Calculated properties

vdW-DF-cx predicts that ScAlInN3 (Cc) (remark: doubtful: it includes the strain energy of another functional's geometry) has an alloy formation enthalpy from the Cc parent compounds ScIn2N3 and ScAl2N3 of 24.82 meV atom⁻¹.
GGA-PBEsol predicts that a (010) film of TiPtSi2 (about 9 Å thick (on the ordered crystal's own axes), with Al for the outermost Si) has an electronic DOS in a window of about ±0.2 eV centered on the Fermi energy of 0.613 states/eV per atom.
MACE-MPA-0 (machine-learned potential) predicts that a (0 0 1)-oriented CuNi3Sn2 surface (Immm) (6.4 Å thick film) has a specific surface energy of 0.83 J/m2.
GGA-PBEsol predicts that a neutral Hf-site vacancy in HfNb2TiSi4 (R3m) (32-atom host supercell) has an electronic DOS in a window of about ±0.4 eV centered on the Fermi energy of 0.598 states/eV per atom.
r2SCAN+D3(BJ) predicts that ZrCl4 (P2/c) has a computed bandgap energy of 3.96 eV.
In the lab, Ga2O3 (C2/m) shows a volume of 10.44 Å³/atom (273 K, diffraction). PET-OMAD-S+D3(BJ) (machine-learned potential) gives monoclinic Ga2O3 a mean atomic volume of 10.4 Å3/atom.
In the lab, BN (cubic, F-43m) shows an electron affinity of -0.3 eV. r2SCAN+rVV10 gives an atomically thin sheet of BN (P-6m2) (1 monolayer) an electron affinity of 0.86 eV.
PET-OMat-S (machine-learned potential) predicts that the (010) surface of TaVP2 (Imm2) (9.9 Å film) has a specific surface energy of 2.54 J/m2.
GGA-PBE gives a (1 1 0)-oriented Mg2CdO3 surface (I4/mmm) (4.4 Å thick film) (remark: doubtful: it includes the strain energy of another functional's geometry) a specific surface energy of 0.51 J/m2.
DFT-LDA gives Fe2NiNO (I4mm) a computed bandgap energy of 0.00 eV.
GGA-PBEsol gives AgBiO2 (C2/m) a unit-cell edge length a of 12.41 Å, a lattice parameter b of 3.548 Å, a lattice parameter c of 6.592 Å, a ρ of 8.067 g/cm3, an average nearest-neighbor distance of 2.070 Å and a β (conventional cell) of 98.32 °.
GGA-PBE predicts that an Al atom occupying a Sn lattice site (site 1 of 3) in Sn3GeSi2N8 (Pm) (substitution level 1/6) has a unit-cell edge length a of 8.214 Å, a lattice parameter b of 3.167 Å, a lattice parameter c of 8.210 Å, a mean dopant–neighbour distance over the 4 closest atoms of 1.919 Å and a relative change in volume per atom of -3.486 %.
PET-OMAD-S (machine-learned potential) predicts that a neutral Si-on-Al antisite in AlNbCSi (R3m) (28-atom cell, from the pure elements) has a formation energy of 0.41 eV.
r²SCAN gives a (1 0 0)-oriented LaCu2Si2 surface (I4/mmm) (4.1 Å thick film) a work function φ of 3.73 eV.
In experiments on TiAl2 (Cmmm), a = 3.959, b = 12.094 Å (diffraction, on the paper's own axes). In experiments on TiAl2 (I41/amd), the density is 3.512 g/cm³ (X-ray density). GGA-PBEsol predicts that TiAl2 (Cmmm) has a unit-cell edge length a of 3.903 Å, a lattice parameter b of 12.06 Å, a lattice parameter c of 3.975 Å, a ρ of 3.614 g/cm3, an average nearest-neighbor distance of 2.712 Å and a min. internuclear distance of 2.697 Å.
HSE predicts that an atomically thin sheet of SbTaS4 has an electron affinity of 5.49 eV.
r²SCAN gives K5RbS6 (Amm2) a computed maximum gap around the Fermi energy of 1.771 eV and a computed gap between the highest occupied and lowest unoccupied levels of 1.771 eV.
PBE+D3(BJ) predicts that a (1 0 0)-oriented Cu3Ti-type Cu3Sn surface (6.4 Å thick film) has an electronic DOS in a window of about ±0.2 eV centered on the Fermi energy of 0.390 states/eV per atom.
GGA-PBEsol gives a (0 1 0)-oriented Al3PAsSb surface (Cm) (4.1 Å thick film) an ionization potential of 5.57 eV.
GGA-PBEsol gives a neutral Al vacancy (site 1 of 2) in GaAl3N4 (P-42m) (under -3% of biaxial strain in the (001) plane, 32-atom cell) a M_tot per cell of 3 μB and a maximum spin magnetic moment on a single atom of 0.420 μB.
HSE06@PBE predicts that a (11-20)-oriented HfSiC2 surface (R3m) (9.9 Å thick film) has an ionization potential of 4.13 eV.
GGA-PBEsol predicts that a (0 1 0)-oriented CdHg2Zn2Te5 surface (Imm2) (4.5 Å thick film) has a computed bandgap energy of 1.50 eV.
GGA-PBEsol predicts that a neutral N-site vacancy (site 1 of 4) in alpha-Si3N4 (P31c) (28-atom host supercell) has a mean outward relaxation of the nearest neighbours around the defect of -0.054 Å and a largest displacement of a host atom of 0.200 Å.
r²SCAN gives Ru substituting for Ir in Cr3Ir (Pm-3n) (12.5% Ru) a unit-cell edge length a of 4.603 Å, a mean dopant–neighbour distance over the 12 closest atoms of 2.558 Å and a relative change in volume per atom of -0.148 %.